Simulation summary

SCAN+rVV10 gives NiRe2O8 (P-3) (spins parallel) a largest spin moment on one atom of 1.700 μB.
r²SCAN predicts that Br1 Cs2 F6 Fe1 (I4/mmm, tetragonal) (AFM, alternating (110) planes) has a largest spin moment on one atom of 4.217 μB and an energy relative to the ferromagnetic start of 0.02 meV per Fe atom.
BEEF-vdW predicts that Gd2O3 (P63/mmc) has a largest spin moment on one atom of 6.755 μB.
HSE06+D3(BJ) predicts that VTi2Pt2S10 (P-3m1) has a largest spin moment on one atom of 1.260 μB.
HSE06+D3(BJ) predicts that ZrV3S5Te3 (P3m1) has a largest spin moment on one atom of 1.403 μB.
SOGGA predicts that Er1 Rb1 S2 (R-3m, rhombohedral) (pressure: 4 GPa) has a largest spin moment on one atom of 2.729 μB.
AM05 predicts that Ca1 Co1 F5 (C2/m, monoclinic) has a largest spin moment on one atom of 3.018 μB.
LDA gives CuSnGeO5 (C2/c) (on the lattice of CdSnGeO5) a largest spin moment on one atom of 0.560 μB.
GAM predicts that Ga1 La2 Ni1 O6 (C2/m, monoclinic) (FM spin arrangement) has a largest spin moment on one atom of 0.762 μB.
WC gives K2MnGeF6 (R-3) (-2% biaxial strain in the (0001) plane) a largest spin moment on one atom of 4.542 μB.
LDA predicts that Co1 Se2 Zn1 (P-4m2, tetragonal) has a largest spin moment on one atom of 1.095 μB.
LDA predicts that Br2 Cr1 F1 (Immm, orthorhombic) has a largest spin moment on one atom of 2.725 μB, a magnetocrystalline anisotropy (positive for an easy axis) of 0.052 meV/atom, a magnetocrystalline anisotropy per volume (positive for an easy axis) of 0.387 MJ/m³ and an orbital moment of the most magnetic element of -0.009 μB.
HSE12 predicts that Br5 Li2 Ni1 (Cm, monoclinic) (biaxial ε_∥ = +1.6%, (010) plane) has a largest spin moment on one atom of 1.156 μB.
r²SCAN+rVV10 predicts that C₄H₂₄Cl₂N₈NiO₈S₄ (P-1, triclinic) has a largest spin moment on one atom of 1.602 μB.
r²SCAN predicts that 1:2 ordered perovskite Ba₃NiNb₂O₉ (-1.5% strain applied along the [11-20] axis) has a largest spin moment on one atom of 1.684 μB, an energy relative to the unstrained cell of 2.319 meV/atom and a uniaxial stress, positive in tension of -3.461 GPa. Experiment gives unstrained Ba3NiNb2O9 (P-3m1) an ordered moment of 1.81 μB (for Ni, 2 K, neutron powder diffraction).
r²SCAN+rVV10 predicts that Br5 Cr1 Cs2 O1 (I4mm, tetragonal) has a largest spin moment on one atom of 1.457 μB.
GGA-PBEsol gives SrVF6 (R-3m) a largest spin moment on one atom of 0.947 μB.
HSE06 gives Au2 V1 (Cmcm, orthorhombic) (-1.5% equibiaxial strain in (001), other strain components zero) a largest spin moment on one atom of 2.339 μB.
CAM-B3LYP gives Cl6 Ge1 Mn2 (C2/m, monoclinic) (uudd state) a largest spin moment on one atom of 4.528 μB.
GGA-PBEsol predicts that CuTa2O6 (P42/mnm) (-4.5% uniaxial strain along [110]) (remark: doubtful: the cell isn't fully relaxed) has a largest spin moment on one atom of 0.689 μB, an energy relative to the unstrained cell of 19.10 meV/atom and a uniaxial stress, positive in tension of -12.32 GPa.
r²SCAN predicts that NaGdSe2 (R-3m) has a largest spin moment on one atom of 6.773 μB.
HSE06 gives Au1 Ba2 Co1 N2 (Pmmm, orthorhombic) a largest spin moment on one atom of 1.768 μB.
SCAN0 gives CuFeBr2I2 (P1) (-2% biaxial strain in the (010) plane) a largest spin moment on one atom of 3.974 μB.
GGA-PBEsol predicts that CdCeCu2 (P63/mmc) has a largest spin moment on one atom of 0.105 μB.
r²SCAN gives Co1 F1 O1 (P4₁2₁2, tetragonal) (lattice fixed to that of TiOF) a largest spin moment on one atom of 2.989 μB, a density of states within about 0.4 eV of the Fermi level of 0.313 states/eV per atom and a spin polarisation near the Fermi level of 7.18 %.
HSE06 gives Cs2 H6 Mn1 Na1 (P-3m1, trigonal) (biaxial ε_∥ = +3%, (0001) plane) a largest spin moment on one atom of 2.141 μB.
r²SCANh gives MnLi2SiTe4 (I-42m) a largest spin moment on one atom of 4.415 μB.
HSE06 gives CaVF5 (Immm) (remark: not the ground state) a largest spin moment on one atom of 1.869 μB.
GGA-PBEsol gives Na2MnSiSe4 (P-4) (+0.5% biaxial strain in the (100) plane) a largest spin moment on one atom of 4.035 μB, an energy relative to the unstrained cell of 0.099 meV/atom and a mean in-plane stress, positive in tension of 0.212 GPa.
r²SCAN gives Ba1 Ni1 O2 (P3₁21, trigonal) (lattice fixed to that of BaZnO₂) a largest spin moment on one atom of 1.591 μB.
HSE06+D3(BJ) gives VSn3Se8 (P-3m1) (-1.5% biaxial strain in the (0001) plane) a largest spin moment on one atom of 1.444 μB.
HSE06 predicts that NiCrF5 (C2/c) has a largest spin moment on one atom of 2.878 μB.